| Compound | Symmetry | System | Method | Cell volume per atom [Å³/atom] | experimental value |
|---|---|---|---|---|---|
| TaW$_3$ | Cmmm | - | LAK | 16.7 | - |
| Sc2InN3 | I4/mmm | - | r²SCAN+rVV10 | 11.8 | - |
| L12 Pt$_3$Sn | Pm$\bar{3}$m | at a pressure of 2 GPa | GGA-PBEsol | 15.9 | Pt3Sn (Pm-3m) at ambient pressure: volume = 16.00 Å³/atom (diffraction) |
| W2BSi | P-6m2 | - | GGA-PBEsol | 12.9 | - |
| rock-salt calcium monosulfide | Fm$\bar{3}$m | +1.5% equibiaxial strain in (001) | DFT-LDA | 22.1 | unstrained CaS (Fm-3m): volume = 23.03 Å³/atom (diffraction) |
| gamma titanium monoaluminide | - | +1.5% equibiaxial strain in (001) | r²SCAN | 16.3 | - |
| antifluorite dirubidium sulfide | Fm$\bar{3}$m | - | PET-MAD-S 1.6+D3(BJ) (machine-learned potential) | 38.0 | volume = 37.31 Å³/atom (diffraction) |
| antifluorite disodium selenide | Fm$\bar{3}$m | +0.5% equibiaxial strain in (111) | RPBE | 28.7 | unstrained Na2Se (Fm-3m): volume = 26.31 Å³/atom (diffraction) |